Benchmark for NaBi2Sb3O11 (Pn-3)

Volume. Calculations give 12.71 Å³/atom with r2SCAN. Experiment gives 12.58 Å³/atom (293 K, diffraction).